formula  symmetry  case  functional  remark  result  observed
Mn2GaCr3Se8  R-3m  -  r2SCAN  -  computed electronic band gap 0.63 eV  -
TiSnO3  No. 148  -  HSE06  -  computed smallest direct gap 3.06 eV; calculated density 4.11 g/cc; formation energy with respect to competing phases 7 meV atom⁻¹  -
4H-zinc sulfide  -  -  HSE06  -  enthalpy of formation -0.97 eV/atom  ZnS (phase not stated): formation enthalpy = -205.6 kJ/mol (298 K)
BeSnO3  Cmcm  -  r2SCAN  -  B_0 175 GPa  -
Sr2Mg4InGa2AlN8  No. 10  -  r2SCAN  -  enthalpy of formation -0.87 eV/atom  -
boron nitride  No. 194  -  HSE06  -  average volume per atom 10.9 A^3/atom  BN (F-43m): volume = 5.91 Å³/atom (diffraction)
Li2TaO3  No. 71  -  r2SCAN+rVV10  -  G-modulus 110 GPa; Young's modulus E 269 GPa  -
Cu2O3  R-3c  -  Boltzmann equation in r2SCAN+U  without scattering by spins  lattice thermal conductivity anisotropy κ_max/κ_min at 300 K (r2SCAN+U, BTE) 1.15; lowest directional κ_L at 300 K (r2SCAN+U, phonon BTE) 30.66 W/m·K; r2SCAN+U direction-averaged lattice thermal conductivity κ_L at 300 K 32.2 W/m·K  -
CsAu3(0001) surface  No. 166  -  r2SCAN+rVV10  -  surface energy 0.43 J/m2  -
Sc5MgRe4  No. 123  -  PBEsol  -  enthalpy of formation 0.10 eV/atom  -
CuInS2  P3m1  -  r2SCAN  -  B_0 82 GPa  CuInS2 (I-42d): bulk modulus = 75 GPa
wolframite-type ScTaO4  P2/c  -  r2SCAN  -  net spin moment 0.00 Bohr magnetons per atom  -
Sb4As2Te3  No. 164  -  r2SCAN+D4  -  frequency of the lowest Γ-point optical mode -68 cm^-1; maximum zone-center phonon frequency without the nonanalytic correction 176 cm^-1  -
CaScTa2O3N3(01-15) surface  No. 146  -  r2SCAN  may be polar  surface energy 1.86 J/m2  -
NaCaN4  No. 123  -  PBEsol  -  computed electronic band gap 0.00 eV  -
LiMg2SbP  No. 156  -  r2SCAN  -  width of the transparency window above the lowest plasmon 0.00 eV; width of the energy window where the principal components of Re ε differ in sign 0.00 eV; C* value in CIELAB colour space 20; L* 46; colour coordinate a* 12; b* -16  -
Cu4Si5S8  No. 82  -  HSE06  -  net spin moment 0.00 Bohr magnetons per atom  -
Sr3Cu2O5  No. 71  -  Boltzmann equation in r2SCAN+U  -  κ_C/(κ_P + κ_C) at T = 300 K (r2SCAN+U phonon BTE) 5.53 %; mean fractional phonon linewidth ⟨Γ/ω⟩ at T = 300 K from r²SCAN+U 2.3 %  -
LuBiCl6  R-3  -  the Bethe-Salpeter equation (on r2SCAN's bands)  -  BSE-calculated electron–hole binding energy of the lowest-lying spin-singlet exciton 0.823 eV; energy of the first bright exciton relative to the lowest singlet exciton 0.000 meV; offset above S_1 of the lowest singlet exciton that is not optically dark 0.000 meV; total oscillator strength f_tot of the first bright exciton 4.22 per nm³; polarization-maximized oscillator strength of the lowest bright excitonic transition 6.3 per nm³; exciton singlet–triplet splitting 561.4 meV  -
Ta5AlSb2(100) surface  No. 140  -  PBEsol  -  work function Φ 4.25 eV  -
SrCaGa4  P6/mmm  (10-11) surface  r2SCAN  -  work function Φ 2.63 eV  -
delafossite LaCuO2  -  -  r2SCAN  -  calculated density 5.38 g/cc; formation energy with respect to competing phases 19 meV atom⁻¹; atomization energy per atom 5.87 eV/atom  -
LiAlSiS4  No. 20  -  r2SCAN+rVV10  -  average volume per atom 21.4 A^3/atom  -
Ni2PdSb  No. 139  -  r2SCAN  -  computed electronic band gap 0.00 eV  -
LiAl5S8  No. 119  -  r2SCAN  -  enthalpy of formation -1.27 eV/atom  -
CrV(BO3)2  No. 148  -  r2SCAN+U  -  calculated density 4.14 g/cc; formation energy with respect to competing phases -2 meV atom⁻¹  -
Mo6ReIr  Pm-3  -  r2SCAN  -  average volume per atom 15.4 A^3/atom  -
HfPtZn2  Fm-3m  (311) surface  r2SCAN  -  surface energy 1.28 J/m2  -
V2BC  No. 63  -  r2SCAN  -  enthalpy of formation -0.72 eV/atom  -
In2Ga3O6N  R3m  temperature: 300  r2SCAN  -  r2SCAN BTE lattice thermal conductivity along c at 300 K 14.58 W/m·K  -
AgCu2Sc3Se6  C2/m  -  HSE06  -  computed electronic band gap 1.66 eV  -
RbUSbO6  No. 76  temperature: 300  r2SCAN  -  largest principal value of the r2SCAN BTE lattice thermal conductivity tensor at 300 K 1.12 W/m·K; κ_L (avg., isotopically pure, 300 K, r2SCAN-BTE) 0.98 W/m·K; 4-phonon to total scattering rate ratio for heat-carrying modes (phonon BTE, r2SCAN, 300 K) 10.0 %; phonon mean-free-path at a normalised accumulated thermal conductivity of 0.5 at 300 K (Peierls–Boltzmann equation, r²SCAN) 1.2 nm; lattice thermal conductivity along the a axis at 300 K from the Boltzmann transport equation with r2SCAN 0.89 W/m·K; κ_ph(300 K) parallel to b from the Peierls–Boltzmann equation at the r²SCAN level 0.89 W/m·K  -